According to PBE0, BeP2O6 (Fdd2) has a volume of 13 Å³/atom. Experimentally, BeP2O6 (P21/c) has a volume of 11.51 Å³/atom (diffraction).